Simulation summary

AgBiOSe (space group P4/nmm, No. 129) by vdW-DF3-opt2 => calculated largest energy gap near the Fermi level 0.321 eV, calculated occupied-unoccupied gap 0.321 eV [experiment: band gap 0.96 eV (powder, optical characterization)]
W6PCl17 (space group Imm2, No. 44), neutral F interstitial (F_i), 24-atom supercell by HSE12s (remark: doubtful: the cells may be in different spin or electronic states, so their differences needn't come from the stated change) => calculated largest energy gap near the Fermi level 1.026 eV, calculated occupied-unoccupied gap 1.026 eV